Calculated properties

crystal	space group	case	experiment	method	remark	result
zinc-blende AlAs	F-43m	-	shear modulus 42.4 GPa, Young's modulus 116 GPa, Poisson's ratio 0.3 (zincblende), C11 120.2 GPa, C12 57.5 GPa (zincblende)	MS2	-	polycrystalline shear modulus G 45.3 GPa; tensile modulus (isotropic) 114 GPa; aggregate Poisson's ratio 0.255; elastic constant C11 119 GPa; elastic constant C12 56.8 GPa; elastic constant C13 56.8 GPa
BaIn2O4	P21/c	-	-	DFT (PBEsol)	-	enthalpy of formation -1.97 eV atom⁻¹
zinc-blende CuCl	F-43m	-	a = 5.41 Å (zincblende (B3), 298 K)	r2SCAN+D3	-	cell length a 5.321 Å
spinel MnCr2S4	-	-	saturation moment per atom 0.1857 μB (powder, 4.2 K, magnetisation)	vdW-DF-cx	-	magnetic moment 0.14 μB per atom
zinc-blende MnS	-	-	volume 21.95 Å³/atom (diffraction)	r2SCAN+D4	-	volume 21.0 Å³/atom
BaSm2Ti4O12	Pm	-	-	r2SCAN0	4f levels left out	calculated smallest direct band-gap energy Eg,dir 4.90 eV
Bi4Si3O12	I-43d	-	refractive index 2.05 (eulytine, at 589 nm)	DFT (PBE)	of the electrons alone, at long wavelengths	index of refraction (n) 2.05; birefringence Δn 0.000
half-Heusler TiCoSb	F-43m	-	-	PBE+D3	-	magnetic moment 0.00 μB per atom
sulvanite Cu3VS4	P-43m	-	-	r2SCAN meta-GGA	-	cohesive energy 4.24 eV atom⁻¹
Ba2V2Te2O11	P21/m	-	-	r2SCAN+D4	-	cell length a 7.475 Å; b lattice parameter 7.658 Å; unit-cell edge length c 9.580 Å; angle between the a and c axes 93.78 °
rock-salt YN	Fm-3m	on the r2SCAN structure	smallest direct gap 1.45 eV (powder, optical absorption edge)	QSGW	-	calculated smallest direct band-gap energy Eg,dir 2.22 eV
MgS	F-43m	-	MgS (Fm-3m): cohesive energy 3.83 eV per atom (heats of formation)	r2SCAN meta-GGA	-	cohesive energy 3.97 eV atom⁻¹
PtS	P42/mmc	-	formation enthalpy -19.86 kcal/mol (298 K)	DFT (PBE)	-	enthalpy of formation -0.43 eV atom⁻¹
rock-salt YS	-	-	C44 30 GPa	revPBE	-	elastic constant C33 214 GPa; elastic constant C44 22.1 GPa; elastic constant C66 22.1 GPa
gamma-Si3N4	-	-	Si3N4 (phase not stated): Debye temperature 1150 K	HSEsol	-	Debye temperature TD 1346 K
Cs2ZnGe3Te8	P212121	-	band gap 1.07 eV (orthorhombic)	PBE0	-	calculated smallest direct band-gap energy Eg,dir 2.00 eV
PbHfO3	Pbam	-	-	r2SCAN+D3	-	elastic constant C33 268 GPa; elastic constant C44 78.7 GPa; elastic constant C66 88.0 GPa
geikielite (MgTiO3)	R-3	-	formation enthalpy -1570 kJ/mol (298 K, Kubaschewski's thermochemical tables)	MACE-MPA-0 (a learned potential that was trained on PBE), at its own relaxed structure and not DFT's	-	enthalpy of formation -2.90 eV atom⁻¹
ZrO2	P42/nmc	-	volume 11.16 Å³/atom (diffraction)	PBE0	-	volume 11.2 Å³/atom
PbO	P4/nmm	-	volume 19.65 Å³/atom (30 K, diffraction)	RPBE	it relaxed far from the starting structure	volume 32.7 Å³/atom
UO2	Fm-3m	-	volume 13.63 Å³/atom (diffraction)	DFT-LDA	-	volume 12.5 Å³/atom
Rb(H2SeO3)(HSeO3)	P212121	-	optical gap 4.84 eV (single crystal, 293 K, optical absorption edge)	RPBE	-	calculated smallest direct band-gap energy Eg,dir 4.17 eV
Pb	Fm-3m	-	C44 14.9 GPa (single crystal)	SCAN	-	elastic constant C33 53.0 GPa; elastic constant C44 18.4 GPa; elastic constant C66 18.4 GPa
MnWO4	P2/c	-	bulk modulus 131 GPa (single crystal, high-pressure single-crystal diffraction of Macavei and Schulz)	PET-OMat, Reuss's bound at 300 K, on a structure that the potential relaxed and DFT didn't	-	bulk modulus B 120 GPa
B20 FeGe	-	-	ordered moment 1 μB (for Fe)	BLYP	-	m_spin(Fe) 1.21 μB
colquiriite LiCaAlF6	-	-	-	HSE06+D3	-	elastic constant C33 115 GPa; elastic constant C44 54.5 GPa; elastic constant C66 40.1 GPa
VOCl	Pmmn	-	-	optB86b-vdW	in its own antiferromagnetic order	magnetic moment 0.00 μB per atom
fluorite-type LaH2	-	-	formation enthalpy -48.3 kcal/mol, or -0.698 eV/atom (298 K)	BEEF-vdW, with its ensemble's spread	-	enthalpy of formation -0.59 eV atom⁻¹
rock-salt KI	-	-	a = 7.05 Å (298 K)	SCAN	-	cell length a 7.052 Å
K2Ca(CO3)2	R-3m	-	-	revPBE+D3	-	elastic constant C33 46.9 GPa; elastic constant C44 11.8 GPa; elastic constant C66 39.6 GPa
CuAl2-type Mn2B	-	-	-	RPBE	-	m_spin(Mn) 1.61 μB; m_spin(B) 0.00 μB
NbI5	P-1	-	NbI5 (phase not stated): formation enthalpy -64.6 kcal/mol (298 K)	r2SCAN, corrected for spin-orbit coupling	-	enthalpy of formation -0.54 eV atom⁻¹